Computed values

LaGaO3 (space group Pm-3m) by GGA-PBEsol => density 7.374 g/cm³, mean distance to the nearest neighbour 2.093 Å, lattice constant a 3.866 Å, shortest distance from Ga to another atom 1.933 Å; vs lab value: LaGaO3 (perovskite, Pnma): density = 7.208 g/cm³ (from unit-cell volume)
BF4Rb (space group P4/mbm, tetragonal) by GGA-PBE => density 3.724 g/cm³, mean distance to the nearest neighbour 1.822 Å, lattice constant a 5.414 Å, lattice constant c 5.241 Å, mean distance from the B site to its 6 nearest neighbours 1.735 Å
LiGaO2 (space group P4mm) by r2SCAN+rVV10 => density 3.494 g/cm³, mean distance to the nearest neighbour 1.882 Å, lattice constant a 3.762 Å, lattice constant c 3.650 Å, mean distance from the Li site to its 4 nearest neighbours 1.883 Å; vs lab value: LiGaO2 (orthorhombic, class 2mm, Pna21): density = 4.19 g/cm³
AlBN2 (space group P-6m2, hexagonal) by GGA-PBE => density 2.673 g/cm³, mean distance to the nearest neighbour 1.673 Å, lattice constant a 2.898 Å, lattice constant c 5.622 Å, mean distance from the B site to its 3 nearest neighbours 1.673 Å
zinc-blende NSc by GGA-PBEsol => density 3.452 g/cm³, mean distance to the nearest neighbour 2.096 Å, lattice constant a 4.841 Å, mean distance from the Sc site to its 4 nearest neighbours 2.096 Å; vs lab value: NSc (cubic, Fm-3m): density = 4.21 g/cm³ (theoretical (fully dense) density)
BO3Y (space group R-3c, rhombohedral) by GGA-PBE => density 5.772 g/cm³, mean distance to the nearest neighbour 1.861 Å, lattice constant a 4.955 Å, lattice constant c 11.99 Å, mean distance from the B site to its 6 nearest neighbours 1.755 Å
SbTe3Tl3 (space group R3m, rhombohedral) by GGA-PBE => density 7.014 g/cm³, mean distance to the nearest neighbour 3.068 Å, lattice constant a 11.14 Å, lattice constant c 7.390 Å, mean distance from the Te site to its first shell of neighbours 2.831 Å
Ba2TiSnO6 (space group P4/mmm) by GGA-PBE => density 6.452 g/cm³, mean distance to the nearest neighbour 2.186 Å, lattice constant a 4.112 Å, lattice constant c 8.178 Å, mean distance from the Ba site to its 12 nearest neighbours 2.902 Å
HgO4S (space group Pmn21, orthorhombic) by GGA-PBE => density 5.996 g/cm³, mean distance to the nearest neighbour 1.620 Å, lattice constant a 6.632 Å, lattice constant b 4.953 Å, lattice constant c 5.002 Å, mean distance from the Hg site to its 6 nearest neighbours 2.504 Å; vs lab value: density = 6.47 g/cm³, a = 6.581, b = 4.785, c = 4.821 Å (diffraction, on the paper's own axes)
melonite (NiTe2) by GGA-PBEsol => density 7.975 g/cm³, mean distance to the nearest neighbour 2.564 Å, lattice constant a 3.831 Å, lattice constant c 5.142 Å, mean distance from the Ni site to its 6 nearest neighbours 2.564 Å; vs lab value: density = 7.72 g/cm³ (directly measured), a = 3.869, c = 5.308 Å (melonite, cadmium iodide type)
InNaSTe (space group I212121, orthorhombic) by GGA-PBEsol => density 4.045 g/cm³, mean distance to the nearest neighbour 2.631 Å, lattice constant a 6.646 Å, lattice constant b 7.012 Å, lattice constant c 10.48 Å, mean distance from the Na site to its 4 nearest neighbours 2.943 Å
SSeTa (space group P2/m, monoclinic) by PBE+D3(BJ) => density 7.951 g/cm³, mean distance to the nearest neighbour 2.508 Å
HgMnTe2 (space group R3m) by GGA-PBE (remark: not the ground state) => density 6.198 g/cm³, mean distance to the nearest neighbour 2.771 Å, lattice constant a 4.618 Å, lattice constant c 22.23 Å, mean distance from the Hg site to its 4 nearest neighbours 2.868 Å
PbSi6Sn (space group P-42m, tetragonal) by GGA-PBE => density 4.214 g/cm³, mean distance to the nearest neighbour 2.465 Å, lattice constant a 5.768 Å, lattice constant c 5.856 Å, mean distance from the Pb site to its 4 nearest neighbours 2.635 Å
BiNbSi (space group P4/nmm, tetragonal) by GGA-PBEsol => density 9.561 g/cm³, mean distance to the nearest neighbour 2.725 Å, lattice constant a 3.701 Å, lattice constant c 8.369 Å, mean distance from the Bi site to its 9 nearest neighbours 3.134 Å
Cd3Hg2S5 (space group I-4m2, tetragonal) by GGA-PBEsol => density 5.946 g/cm³, mean distance to the nearest neighbour 2.533 Å, lattice constant a 4.145 Å, lattice constant c 29.21 Å, mean distance from the S site to its 4 nearest neighbours 2.536 Å